## TiNbO$_4$ (space group Pmma), ε_[010] = -1.5%, uniaxial
GGA-PBEsol results
volume: 17.9 Å³/atom

## C$_2$GeSi$_5$ (space group Cm)
GFN1-xTB (tight binding) results
volume: 16.1 Å³/atom

## HfZrO$_4$ (space group Pmmn), (001) plane strained biaxially by +0.8%
GGA-PBE results
volume: 11.5 Å³/atom

## Zr2SiGeO8 (space group Pmmm), -0.5% biaxial strain in the (010) plane
GGA-PBEsol results
volume: 10.8 Å³/atom

## anti-K2NiF4-type Ba$_4$Sb$_2$O, ε_[110] = +3%, uniaxial
MACE-MPA-0 (machine-learned potential) results
volume: 37.8 Å³/atom
experiment: unstrained Ba4Sb2O (I4/mmm): volume = 33.55 Å³/atom (diffraction)

## CdBeSeTe (space group P3m1)
GGA-PBEsol results
volume: 25.0 Å³/atom

## SnGeSSe$_3$ (space group P3m1), (0001) plane strained biaxially by -0.8%
PBE+D3(BJ) results
volume: 23.0 Å³/atom

## Tb$_3$Co$_9$Ga$_4$ (space group Pm-3m)
GGA-PBE results
volume: 14.4 Å³/atom

## MgAl$_2$ZrO$_6$ (space group P4/mmm)
SevenNet-0 (machine-learned potential) results
volume: 9.8 Å³/atom

## open-framework Si (Si24)
Tersoff (force field) results
volume: 22.0 Å³/atom
experiment: Si (Fd-3m): volume = 20.02 Å³/atom (diffraction)

## BaCaZr$_2$O$_6$ (space group P4/mmm)
GGA-PBE results
volume: 14.8 Å³/atom

## Pb$_3$Zr$_2$Te$_7$ (space group I4/mmm)
LDA results
volume: 32.1 Å³/atom